DFT results

compound & symmetry & system & theory & remark & cell volume per atom [Å3/atom] & experimental value \\
\hline
SrRu2GeAs & I4mm & +1% biaxial strain in the (001) plane & LDA & - & 18 & - \\
Pt2Se3Te & P3m1 & - & r²SCAN+rVV10 & - & 22 & - \\
Sc2AuZn & P4/mmm & - & HSE06 & - & 19 & - \\
Mg4TaNbN6 & C2 & - & PBEsol & - & 12 & - \\
Sr2SnO4 & Cmce & at 2.5 GPa & rigid-ion Morse (force field) & doubtful & 15 & - \\
orthorhombic MgSiN2 & Pna21 & +1.5% biaxial strain in the (100) plane & PET-OMAD-S (machine-learned potential) & - & 11 & - \\
YSb & P63/mmc & - & BLYP & doubtful: it relaxed to a cell whose proportions differ from the given one's by over 8% & 32 & YSb (Fm-3m): volume = 29.28 Å³/atom (diffraction) \\
InGaAl4N3P3 & Cm & -3% uniaxial strain along [100] & r2SCAN & - & 16 & - \\
HgSe & P42/mnm & - & r²SCAN+D3(BJ)-ATM & - & 31 & HgSe (F-43m): volume = 28.15 Å³/atom (diffraction) \\
Ruddlesden-Popper Ba2SnO4 & I4/mmm & -1.6% biaxial strain in the (001) plane & PBEsol & - & 16 & unstrained Ba2SnO4 (I4/mmm): volume = 16.17 Å³/atom (diffraction) \\
BaSr3Zn2 & P4mm & -1% uniaxial strain along [001] & r2SCAN & - & 39 & - \\
Ca2ZnGa & Fm-3m & - & r2SCAN & - & 24 & - \\
Mg3RhGa2 & Immm & -2% uniaxial strain along [100] & PBEsol & - & 18 & - \\
GaAl3Sb4 & P3m1 & - & PBEsol & - & 29 & - \\
BaPt2As & I-42d & -3% uniaxial strain along [110] & r²SCAN+SOC & - & 27 & - \\
BaTlO6I & P312 & - & OFR2 & - & 17 & - \\
Ni2PtCo & P4/mmm & - & SOGGA & - & 12 & - \\
SrMgZnAl & F-43m & at 1.5 GPa & PET-OMAD-S (machine-learned potential) & - & 22 & - \\
RbNaMg2As2 & P4mm & - & optB88-vdW & - & 27 & - \\
Cu3TaS3Te & R3m & - & r2SCAN & - & 22 & - \\
K2AlGaSe4 & I-4 & - & MS-PBEl & - & 30 & - \\
SrPb3S4 & R-3m & - & Hartree-Fock+SOC & - & 30 & - \\
Ru2AgCu5 & P4/mmm & - & r2SCAN & - & 13 & - \\
chalcopyrite CuAlTe2 & - & -2.4% biaxial strain in the (001) plane & PET-OMat-S (machine-learned potential) & - & 27 & - \\